First-principles data

Ca1 Pb1 Te2 [R-3m] by r²SCAN+rVV10 with the gap of HSE06, with independent particles → largest principal value of the long-wavelength refractive index n_∞ 3.12, WDD single-effective-oscillator energy E_o 4.0 eV
Au1 Pd2 Zr2 [I4/mmm] by DFT (r2SCAN) → net spin moment 0.00 Bohr magnetons per atom
Ba3 Ca1 Ga3(11-21) slab [P6_3/mmc] by DFT (r2SCAN) (remark: perhaps lowered by a distortion) → surface energy σ 0.59 J/m^2
orthorhombic perovskite strontium zirconate [Pnma] by DFT (r2SCAN) → max. principal κ_L (300 K, BTE, r2SCAN) 3.90 W m-1 K-1
Ag1 Al3 Sb2 Te2 [P-4m2], light: sun, lifetime: 1, gap: HSE06, bands: semilocal by AMSET (on r²SCAN's bands) → μ_n in the cell 614.4 cm2/V·s, hole mobility μ_p in the solar cell 173.5 cm2/V·s
CaMo6Se8 [R-3] by r²SCAN+rVV10 → largest principal plasma frequency 1.12 eV, plasma frequency anisotropy ω_p,max/ω_p,mid 1.02
Y2O2(O2) [C2/m] by DFT (r2SCAN) → ΔE_f -3.23 eV/atom
Al1 Hg1 Sr1 [Imm2] by DFT (r2SCAN) → ρ_calc 6.65 g/cm3, energy relative to competing phases -14 meV per atom, crystal binding energy relative to isolated atoms 2.41 eV/atom, N(E_F) 0.41 per eV per atom
As4 S3 Sc8 [C2/m] by DFT (r2SCAN) → logarithmic average phonon frequency ω_log in r2SCAN 22.3 meV, λ⟨ω²⟩ (r2SCAN) 194 meV²
SnGe3Te4 [R3m] by r²SCAN+rVV10 → max. principal κ_L (300 K, BTE, r2SCAN) 2.51 W m-1 K-1
In1 S3 Sc1 [I4_1/amd] by DD-r²SCANH with spin-orbit coupling → smallest vertical gap relative to the band gap E_g, both from DD-r2SCANH 0.00 eV
Ag1 Cd2 Ga1 O4 [I-4] by hybrid DFT (HSE06) → ΔE_f -1.11 eV/atom
Ag1 Al3 As2 Te2 [P-4m2] by G0W0@r²SCAN (with r²SCAN's spin-orbit coupling added) → theoretical G0W0+SOC direct band gap 1.88 eV, theoretical G₀W₀+SOC gap difference E_g(direct) − E_g(fundamental) 0.04 eV
monoclinic Cr3Te4 by DFT (r2SCAN) → ΔE_f -0.46 eV/atom
CrVO4-type vanadium(III) phosphate [Cmcm] by r²SCAN+U → volume per atom 10.8 Å³/atom [lab value: volume = 10.65 Å³/atom (diffraction)]
Al1 Pr1 Si1(110) slab [I4_1md] by r²SCAN+rVV10 → surface energy σ 1.37 J/m^2
Ba2 Bi2 Pb1 [Immm] by r²SCAN, with independent particles → k_film(193 nm) 1.73, film refractive index at 193 nm 0.93
Ge1 Ni1 Sb1 [Pbca] by r²SCAN+rVV10 → ρ_calc 7.94 g/cm3, energy relative to competing phases 36 meV per atom, crystal binding energy relative to isolated atoms 4.08 eV/atom, N(E_F) 0.18 per eV per atom
CaGa2O4 [P21] by r²SCAN+rVV10 → volume per atom 13.2 Å³/atom [lab value: CaGa2O4 (P21/c): volume = 13.29 Å³/atom (diffraction)]
Ba2 Mg1 O6 Te1 [Fm-3m] by a photodiode's simulation (drift-diffusion, with HSE06's gap and AMSET on r²SCAN's bands) → photodetector bandwidth 9.48 GHz, bandwidth-efficiency product (BEP) 9.48 GHz, saturation current density J_sat 1497.9 A/cm², quantum efficiency η at λ = 213 nm 100 %
Be1 O2 Zn1 [I-42d] by a model fitted to full electron-phonon transport (PBEsol, on bands fitted to HSE06's) → n-type PF_max 5 μW/(cm K²)
Cu2 O7 Sr4 [P2_1/c] by DFT (r2SCAN) → net spin moment 0.00 Bohr magnetons per atom
Co12 Mn5 Y2 [R-3m] by r²SCAN+DMFT at 600 K with a fixed double counting, paramagnetic, from the conductivity under 0.5 eV → DMFT plasma frequency from the optical conductivity below 0.5 eV 4.67 eV
Cd2 Mn1 Te3 [P3m1] by DFT (r2SCAN) → ρ_calc 5.40 g/cm3, energy relative to competing phases 12 meV per atom, crystal binding energy relative to isolated atoms 2.60 eV/atom
YMgGa3 [Cmcm] by DFT (r2SCAN) → ΔE_f -0.53 eV/atom
baddeleyite-type NbON [P21/c] by DFT (r2SCAN) → ρ_calc 6.35 g/cm3, energy relative to competing phases -68 meV per atom, crystal binding energy relative to isolated atoms 6.68 eV/atom
lithium zirconium nitride (Li2ZrN2) [P-3m1], gap: HSE06, wavelength: 589, thickness: 500 by r²SCAN with independent particles and HSE06's gap, where absorption reaches 1 per μm (remark: by direct transitions alone, 0.77 eV above the indirect gap) → photon energy at α = 1 × 10⁴ cm⁻¹ 3.54 eV
As2 Se2 Te1 [C2/m] by hybrid DFT (HSE06) → theoretical minimum direct energy gap 1.14 eV
tetravanadium heptoxide (V4O7) [P-1] by DFT (r2SCAN) → largest atomic magnetic moment 1.29 μB, magnetisation μ_0M 0.64 T, energy gain of the FM state over the most stable alternative spin configuration 28 meV per magnetic atom
Ac1 As1 [Fm-3m] by hybrid DFT (HSE06) → ΔE_f -1.72 eV/atom
Al1 Nb1 Ti2 [Cmcm] by DFT (r2SCAN) → modulus of rigidity (G) 62 GPa, E-modulus 162 GPa
Mo1 N5 Ra5 [C2/m] by Boltzmann equation in r²SCAN+rVV10 → r2SCAN BTE coherent share of κ_lat at 300 K 9.48 %, highest-to-lowest directional ratio of lattice thermal conductivity κ_l at 300 K obtained by solving the BTE with r2SCAN force constants 2.26, κ_lat along the lowest-conductivity axis (T = 300 K, BTE, r²SCAN) 0.86 W m-1 K-1, mean relative phonon linewidth at 300 K (BTE, r2SCAN) 3.62 %, average lattice thermal conductivity at 300 K (r2SCAN+rVV10) 1.56 W m-1 K-1